DFT results

bismuth tetratitanate in C2/m, monoclinic, without spin polarization
functional: r²SCAN+rVV10
volume per atom: 12.1 Å3/atom
measured: Bi2Ti4O11 (C2/m): volume = 12.24 Å³/atom (diffraction)